According to r²SCAN, Lu2TiO5 [Pnma, #62] has a r2SCAN gap without the coupling of 3.66 eV. According to r²SCAN, AcTiTaO6 [C2, #5] has a r2SCAN gap without the coupling of 3.94 eV. At the r²SCAN level, Na2SO4·8H2O [P-1] shows a r2SCAN gap without the coupling of 5.99 eV. According to r²SCAN, C28H14Cl2N4 [P-1, #2] has a r2SCAN gap without the coupling of 0.20 eV. At the r²SCAN level, ordered KI0.5Cl0.5 [R-3m, #166] shows a r2SCAN gap without the coupling of 4.46 eV. According to r²SCAN, antifluorite dirubidium oxide has a r2SCAN gap without the coupling of 1.91 eV. According to r²SCAN, KNa2GaO3 [Pnma, #62] has a r2SCAN gap without the coupling of 3.32 eV. According to r²SCAN, KSnSb [P63mc] has a r2SCAN gap without the coupling of 0.62 eV. Experimentally, it has an optical gap of 0.54 eV (from a Tauc plot for an indirect gap, at an unstated temperature, by diffuse reflectance).